Simulation summary

At the LDA level, CCoO$_{3}$ [R$\bar{3}$c] shows a spin moment of Co of 2.13 μB. At the revPBE level, B$_{2}$Co$_{3}$Lu [P6/mmm] shows a spin moment of Co of 0.00 μB. According to HSEsol, B$_{2}$Co$_{3}$Y [P6/mmm] has a spin moment of Co of 1.06 μB. At the r²SCANh level, inverse spinel CoGa$_{2}$O$_{4}$ [Imma] shows a spin moment of Co of 2.58 μB. According to PBEsol, Heusler Co$_{2}$SnTi has a spin moment of Co of 1.03 μB and a spin moment of Ti of 0.01 μB. Experiment gives it an ordered moment of 1.03 μB (for Co, Moment per Co). At the revPBE level, LaCoGe3 [I4mm] shows a spin moment of Co of 0.00 μB. According to PBE+U, Sr2Co2O5 [Ima2] has a spin moment of Co of 2.54 μB and a spin moment of O of 0.24 μB. In the lab, it shows an ordered moment of 3.12 μB (for Co, give or take 0.13, the larger of two, on the octahedral site, at 10 K, by neutron diffraction, on a powder). According to r²SCANh, Co$_{2}$Na$_{7}$O$_{6}$ [C2/c] has a spin moment of Co of 2.56 μB and a spin moment of O of 0.25 μB. According to revPBE, B20 CoSi has a spin moment of Co of 0.00 μB. At the MS2 level, Heusler Co$_{2}$FeGe shows a spin moment of Co of 1.50 μB and a spin moment of Fe of 3.01 μB. In experiments on it, the ordered moment is 2.56 μB (for Fe, 5 K, powder neutron diffraction). According to PBE+D3, CdI2-type Br$_{2}$Co (remark: D3 may have made this false) has a spin moment of Co of 2.45 μB. In the lab, it shows an ordered moment of 2.8 μB (for Co, neutron diffraction). According to r²SCAN+D4, CoGa$_{3}$ [P4$_{2}$/mnm] has a spin moment of Co of 0.00 μB.